Calculations on ordered K₀.₂₅Li₀.₇₅ (Fm3̄m) with WC (remark: doubtful: it includes the strain energy of another functional's geometry) yield a mixing enthalpy (reference states: K and Li, both in space group Im3̄m) of 163.7 meV atom⁻¹.
Calculations on rock-salt TiC (Fm-3m) with PBEsol yield a C44 of 171.0 GPa, a Poisson's ratio ν_H in the Hill approximation of 0.214, a polycrystalline longitudinal elastic wave velocity v_l of 10.15 km/s, a polycrystalline transverse sound velocity of 6.120 km/s and a Debye temperature from elastic constants of 938.2 K. As measured, TiC (Fm-3m) has a C44 of 175 GPa (NaCl structure), a Poisson's ratio of 0.19 (ceramic, 298 K, hot-pressed, pulse echo overlap), a longitudinal speed of sound of 10.09 km/s (ceramic, 96% dense, pulse-echo ultrasonic), a transverse speed of sound of 6.1 km/s (ceramic, 96% dense, pulse-echo ultrasonic) and a Debye temperature of 940 K (from elastic constants).
With r2SCAN, we obtain for yttrium carbide (Y₂C) (R3̄m) ((0001) in-plane biaxial strain of +3%) a ρ_0λ within the basal plane of 21.36 10⁻¹⁶ Ω m², a ρλ figure of merit for c-axis transport of 79.33 10⁻¹⁶ Ω m², an elastic strain energy of 23.67 meV atom⁻¹ and an average of the two in-plane principal stresses (tension taken as positive) of 5.207 GPa.
Calculations on antifluorite Li₂S with PET-MAD-S 1.6 (machine-learned potential) yield a lowest optical phonon frequency at Γ (imaginary shown as negative) of 331.4 1/cm.
Calculations on ordered Mg₀.₅Zn₀.₅Se (P3m1) with PBEsol yield a lowest optical phonon frequency at Γ (imaginary shown as negative) of 50.11 1/cm, an ε_∞ (isotropic average) of 6.013 and a direction-averaged n(0) of 2.452.
With LDA, we obtain for zinc-blende GaP (F-43m) (+1% biaxial strain in the (001) plane) an atomic volume of 20.1 Å³ per atom. In the lab, unstrained GaP (F-43m) shows a volume of 20.24 Å³/atom (diffraction).
With GW (G₀W₀@PBE), we obtain for silver aluminum sulfide (AgAlS₂) (P3m1) a calculated energy gap of 2.83 eV. In the lab, AgAlS2 (chalcopyrite, I-42d) shows a band gap of 3.13 eV.
Calculations on 3R-CaSi₂ (R3̄m) (at 4 GPa) with PBEsol yield an atomic volume of 20.7 Å³ per atom. As measured, CaSi2 (P-3m1) at ambient pressure has a volume of 22.25 Å³/atom (diffraction).
Calculations on BaAlGeH (P3m1) ((0001) in-plane biaxial strain of +1%) with PBEsol yield a polycrystalline transverse sound velocity of 2.877 km/s and a Debye temperature from elastic constants of 342.1 K.
With PBEsol, we obtain for AlB2-type HfB₂ a heat of formation of -1.08 eV atom⁻¹. When it is measured, the formation enthalpy is -336.6 kJ/mol (hexagonal, 298 K).
Calculations on CdAu3 (Pm-3m) with PBEsol yield a density of states N(E) averaged over approximately E_F ± 0.2 eV of 0.303 states/eV per atom, an average Fermi velocity of 11.85 10⁵ m/s, a Hill shear modulus of 23.70 GPa, a Hill Young's modulus E_H of 67.50 GPa, a C11 of 166.3 GPa and a C12 of 138.4 GPa.
With PET-OMAD-S (machine-learned potential), we obtain for perovskite KMgF₃ (Pm3̄m) ((001) in-plane biaxial strain of +1.6%) an elastic strain energy of 2.977 meV atom⁻¹ and an average of the two in-plane principal stresses (tension taken as positive) of 2.265 GPa.